Relaxed structures from a DFT study of C on O's site in ZrO2 (P21/c); threefold O site

They can include metastable forms, forms that only their symmetry keeps from distorting, and reference structures, such as a clean host or a free molecule. Many lattices were held, and may come from another functional.

A supercell with the defect (1 C, 47 O and 24 Zr atoms, charge -2), relaxed in r2SCAN:
72
Lattice="6.0116 -5.229 -5.2649 6.0116 5.229 -5.2649 9.4467 0 5.2437" pbc="T T T"
Zr 12.979 0.247 -8.897
O 11.187 1.372 -8.047
O 11.793 -1.413 -7.815
O 8.497 0.837 -7.052
C 13.53 0.72 -6.926
Zr 10.306 -0.193 -6.813
Zr 15.354 -0.191 -6.8
Zr 7.356 -2.831 -6.366
Zr 7.343 2.4 -6.357
Zr 12.483 2.361 -6.373
O 9.096 -1.735 -6.109
O 9.089 3.455 -6.123
O 16.085 1.288 -5.36
O 10.861 1.275 -5.348
O 6.262 -1.26 -5.169
O 11.42 -1.267 -5.17
O 6.234 3.939 -5.17
O 16.576 -1.281 -5.14
O 8.11 -3.452 -4.472
O 8.069 1.774 -4.416
O 13.144 1.906 -4.288
Zr 9.84 -2.39 -4.182
Zr 14.987 -2.406 -4.185
Zr 9.853 2.836 -4.158
Zr 14.963 2.843 -4.171
Zr 12.083 0.243 -3.776
Zr 6.908 0.208 -3.74
Zr 17.217 0.221 -3.749
O 8.657 -0.86 -3.47
O 18.95 -0.859 -3.501
O 13.835 -0.814 -3.528
O 8.708 4.385 -3.518
O 10.508 -3.876 -2.756
O 5.333 1.325 -2.76
O 15.627 1.353 -2.75
O 10.471 1.334 -2.739
O 5.823 -1.341 -2.556
O 11.045 3.842 -2.562
O 10.982 -1.347 -2.542
O 16.12 -1.347 -2.536
O 12.806 -4.388 -1.781
O 7.634 0.817 -1.796
O 12.788 0.823 -1.796
O 2.516 0.859 -1.808
Zr 14.549 -0.216 -1.554
Zr 4.259 -0.224 -1.536
Zr 9.403 -0.231 -1.536
Zr 11.626 -2.841 -1.115
Zr 6.497 2.394 -1.115
Zr 11.623 2.401 -1.13
O 13.381 -1.765 -0.882
O 8.304 3.322 -0.873
O 13.378 3.459 -0.872
O 8.234 -1.733 -0.805
O 15.208 -3.932 -0.15
O 10.06 1.248 -0.114
O 4.908 1.29 -0.132
O 15.202 1.252 -0.134
O 10.569 -1.263 0.093
O 5.345 -1.203 0.115
O 12.369 -3.458 0.813
O 12.379 1.754 0.81
O 7.205 1.785 0.854
Zr 14.127 -2.401 1.07
Zr 14.127 2.835 1.07
Zr 6.049 0.21 1.533
Zr 11.212 0.217 1.506
O 12.946 -0.855 1.768
O 7.843 -0.784 1.786
O 9.645 1.349 2.505
O 10.128 -1.349 2.723
Zr 8.558 -0.21 3.74

A supercell with the defect (1 C, 95 O and 48 Zr atoms, charge -2), relaxed in r2SCAN:
144
Lattice="-4.2939 10.4579 -5.2507 -4.2939 -10.4579 -5.2507 -6.8705 0 10.5227" pbc="T T T"
Zr -7.63 0.245 -8.867
O -8.813 -1.41 -7.79
O -6.96 -4.422 -7.033
C -7.073 0.726 -6.896
Zr -10.296 -0.192 -6.782
Zr -8.095 -2.835 -6.357
Zr -8.129 2.366 -6.343
O -6.29 -1.909 -6.118
O -6.376 3.518 -6.035
O -4.551 -9.167 -5.379
O -4.523 -3.983 -5.356
O -4.538 6.489 -5.361
O -9.754 1.282 -5.318
O -4.504 1.291 -5.329
O -9.189 -1.273 -5.15
O -7.386 -3.459 -4.393
O -7.381 6.995 -4.421
O -7.467 1.908 -4.258
Zr -5.628 -7.627 -4.154
Zr -10.766 -2.384 -4.156
Zr -5.622 -2.403 -4.161
Zr -5.62 8.066 -4.155
Zr -5.648 2.838 -4.146
Zr -8.52 0.243 -3.758
Zr -8.547 -5.013 -3.721
Zr -3.392 -5.018 -3.725
Zr -3.389 0.216 -3.725
Zr -3.388 5.441 -3.73
Zr -8.545 5.46 -3.718
O -6.815 -6.082 -3.455
O -11.945 -0.849 -3.453
O -6.774 -0.82 -3.498
O -6.784 4.428 -3.445
O -5.127 -9.085 -2.767
O -10.124 -3.88 -2.731
O -4.968 -3.881 -2.74
O -10.124 1.349 -2.714
O -4.974 1.34 -2.728
O -4.962 6.554 -2.739
O -4.487 -6.554 -2.532
O -9.622 -1.347 -2.529
O -4.484 -1.346 -2.505
O -9.638 3.886 -2.484
O -4.489 3.867 -2.518
O -7.808 -4.382 -1.783
O -2.64 -4.352 -1.803
O -7.822 0.816 -1.764
O -12.941 0.853 -1.786
O -2.647 0.857 -1.792
O -7.804 6.088 -1.767
Zr -6.053 -5.448 -1.519
Zr -11.196 -0.22 -1.522
Zr -6.059 -0.213 -1.524
Zr -6.053 5.018 -1.523
Zr -8.971 -2.83 -1.106
Zr -3.822 -2.826 -1.103
Zr -8.971 2.386 -1.093
Zr -3.826 2.39 -1.102
Zr -8.959 7.639 -1.084
O -7.238 -6.986 -0.826
O -12.362 -1.779 -0.839
O -7.22 -1.775 -0.848
O -2.096 -1.738 -0.826
O -7.227 3.461 -0.835
O -2.085 3.467 -0.845
O -7.224 8.713 -0.822
O -10.539 -3.965 -0.104
O -5.404 -3.93 -0.119
O -10.548 1.263 -0.094
O -5.414 1.269 -0.112
O -10.541 6.499 -0.096
O -5.395 6.499 -0.108
O -10.059 -6.492 0.123
O -10.045 -1.266 0.093
O -4.917 -1.255 0.118
O -10.061 3.962 0.137
O -4.917 3.965 0.113
O -4.977 -6.427 0.153
O -8.229 -3.463 0.836
O -13.363 1.773 0.815
O -8.231 1.764 0.845
O -3.11 1.774 0.829
O -8.244 -8.679 0.853
O -13.379 -3.467 0.861
O -8.225 6.996 0.851
Zr -6.479 -7.619 1.121
Zr -11.615 -2.397 1.116
Zr -6.482 -2.395 1.102
Zr -11.639 2.828 1.124
Zr -6.488 2.828 1.105
Zr -9.399 -5.008 1.541
Zr -9.409 0.204 1.543
Zr -4.241 0.218 1.538
Zr -9.404 5.453 1.546
O -7.665 -6.076 1.815
O -2.523 -0.864 1.799
O -12.743 -0.843 1.757
O -7.64 -0.842 1.789
O -12.809 4.37 1.824
O -7.658 4.378 1.8
O -10.99 -3.901 2.533
O -5.825 -3.874 2.521
O -10.951 1.352 2.535
O -5.827 1.35 2.52
O -10.97 6.589 2.533
O -10.484 -6.58 2.75
O -10.409 -1.393 2.704
O -5.34 -1.349 2.749
O -5.344 3.88 2.744
O -10.49 3.886 2.764
O -10.48 9.12 2.753
O -8.655 -4.357 3.465
O -3.519 0.839 3.478
O -8.644 0.856 3.469
O -8.662 6.075 3.48
Zr -12.064 -5.457 3.745
Zr -6.916 -5.443 3.747
Zr -12.122 -0.189 3.747
Zr -6.911 -0.218 3.735
Zr -6.916 5.01 3.738
Zr -12.071 5.003 3.76
Zr -9.831 -8.074 4.174
Zr -9.843 -2.819 4.164
Zr -9.832 2.388 4.177
Zr -4.668 2.391 4.157
Zr -9.835 7.643 4.179
O -8.085 -6.973 4.436
O -8.081 -1.756 4.436
O -8.079 3.466 4.433
O -6.25 1.264 5.147
O -10.915 -6.498 5.371
O -10.898 -1.28 5.409
O -5.764 -1.265 5.378
O -10.898 3.965 5.387
O -10.936 9.163 5.363
O -9.073 -3.479 6.097
O -9.055 1.742 6.1
Zr -7.348 -2.392 6.371
Zr -7.331 2.831 6.366
Zr -5.101 0.222 6.787
O -8.512 -0.86 7.075
O -8.509 4.366 7.057
O -6.674 1.344 7.777
Zr -7.758 -0.214 9.019

A supercell with the defect (1 C, 47 O and 24 Zr atoms, charge -2), relaxed in HSE06:
72
Lattice="6.0068 -5.2037 -5.2576 6.0068 5.2037 -5.2576 9.4308 0 5.2269" pbc="T T T"
Zr 12.976 0.252 -8.879
O 11.19 1.36 -8.043
O 11.78 -1.398 -7.802
O 8.505 0.855 -7.066
C 13.553 0.761 -6.951
Zr 10.295 -0.19 -6.809
Zr 15.345 -0.194 -6.803
Zr 7.356 -2.817 -6.357
Zr 7.342 2.39 -6.348
O 14.286 -1.866 -6.111
O 9.078 -1.702 -6.081
O 9.071 3.461 -6.099
O 10.865 1.27 -5.352
O 16.082 1.282 -5.363
O 6.253 -1.255 -5.159
O 11.406 -1.26 -5.163
O 6.223 3.917 -5.166
O 16.555 -1.278 -5.134
O 8.126 -3.462 -4.497
O 8.081 1.74 -4.439
O 13.146 1.877 -4.309
Zr 9.829 -2.379 -4.183
Zr 14.972 -2.392 -4.188
Zr 9.845 2.823 -4.164
Zr 14.949 2.831 -4.178
Zr 12.073 0.244 -3.772
Zr 17.202 0.221 -3.75
Zr 6.907 0.21 -3.736
O 18.917 -0.877 -3.484
O 13.807 -0.832 -3.508
O 8.685 4.33 -3.493
O 8.637 -0.878 -3.448
O 10.513 -3.859 -2.764
O 5.34 1.32 -2.764
O 15.619 1.345 -2.76
O 10.472 1.327 -2.747
O 5.811 -1.328 -2.551
O 11.031 3.827 -2.562
O 10.963 -1.338 -2.539
O 16.095 -1.337 -2.537
O 12.812 -4.34 -1.808
O 7.646 0.843 -1.824
O 12.788 0.841 -1.819
O 2.533 0.88 -1.832
Zr 14.533 -0.214 -1.563
Zr 4.255 -0.22 -1.541
Zr 9.393 -0.228 -1.544
Zr 6.471 -2.848 -1.112
Zr 11.619 -2.827 -1.118
Zr 6.493 2.385 -1.115
Zr 11.616 2.39 -1.132
O 13.354 -1.733 -0.868
O 13.349 3.469 -0.857
O 8.212 -1.69 -0.787
O 15.2 -3.906 -0.167
O 10.059 1.248 -0.127
O 15.193 1.249 -0.149
O 4.914 1.29 -0.142
O 10.551 -1.258 0.087
O 5.33 -1.193 0.114
O 12.371 -3.464 0.782
O 12.381 1.725 0.778
O 7.215 1.75 0.822
Zr 14.11 -2.389 1.055
Zr 14.11 2.825 1.055
Zr 6.048 0.21 1.527
Zr 11.203 0.218 1.495
O 12.918 -0.872 1.774
O 7.822 -0.805 1.8
O 9.643 1.341 2.486
O 10.111 -1.339 2.711
Zr 8.547 -0.209 3.723

A supercell with the defect (1 C, 47 O and 24 Zr atoms, charge -2), relaxed in PBEsol:
72
Lattice="5.9911 -5.2155 -5.237 5.9911 5.2155 -5.237 9.3928 0 5.191" pbc="T T T"
Zr 12.923 0.244 -8.858
O 11.148 1.38 -8.007
O 11.761 -1.418 -7.795
O 8.474 0.825 -7.002
Zr 10.295 -0.193 -6.784
Zr 15.292 -0.191 -6.773
C 13.424 0.646 -6.843
Zr 7.334 -2.825 -6.33
Zr 12.43 2.347 -6.348
Zr 7.322 2.389 -6.323
O 9.077 -1.745 -6.096
O 9.065 3.439 -6.103
O 10.805 1.28 -5.32
O 16.009 1.285 -5.343
O 11.386 -1.265 -5.163
O 6.251 -1.25 -5.154
O 16.513 -1.269 -5.143
O 6.225 3.939 -5.148
O 8.064 -3.415 -4.419
O 8.031 1.797 -4.376
O 13.081 1.93 -4.265
Zr 9.809 -2.373 -4.171
Zr 14.934 -2.395 -4.183
Zr 14.907 2.841 -4.17
Zr 9.82 2.841 -4.143
Zr 12.04 0.252 -3.783
Zr 6.881 0.216 -3.724
Zr 17.145 0.227 -3.75
O 8.636 -0.832 -3.48
O 13.793 -0.793 -3.547
O 18.881 -0.838 -3.523
O 8.688 4.416 -3.524
O 15.559 1.354 -2.752
O 10.45 -3.86 -2.743
O 5.31 1.324 -2.741
O 10.425 1.333 -2.732
O 5.812 -1.339 -2.557
O 10.948 -1.341 -2.555
O 16.062 -1.345 -2.554
O 11.002 3.836 -2.568
O 12.743 -4.39 -1.779
O 2.505 0.843 -1.782
O 7.594 0.79 -1.775
O 12.731 0.812 -1.8
Zr 14.492 -0.218 -1.574
Zr 4.253 -0.227 -1.535
Zr 9.372 -0.236 -1.546
Zr 11.569 -2.836 -1.128
Zr 6.471 2.383 -1.118
Zr 11.567 2.389 -1.145
O 13.328 -1.772 -0.918
O 8.29 3.283 -0.904
O 13.327 3.436 -0.908
O 8.217 -1.766 -0.847
O 15.134 -3.923 -0.167
O 15.129 1.25 -0.153
O 10.013 1.241 -0.123
O 4.884 1.283 -0.128
O 10.528 -1.257 0.066
O 5.337 -1.202 0.094
O 12.305 -3.431 0.797
O 12.314 1.766 0.795
O 7.163 1.805 0.852
Zr 14.068 -2.383 1.031
Zr 14.064 2.831 1.031
Zr 6.014 0.219 1.512
Zr 11.153 0.222 1.48
O 7.815 -0.759 1.734
O 12.891 -0.836 1.721
O 9.594 1.35 2.479
O 10.084 -1.347 2.678
Zr 8.518 -0.211 3.694
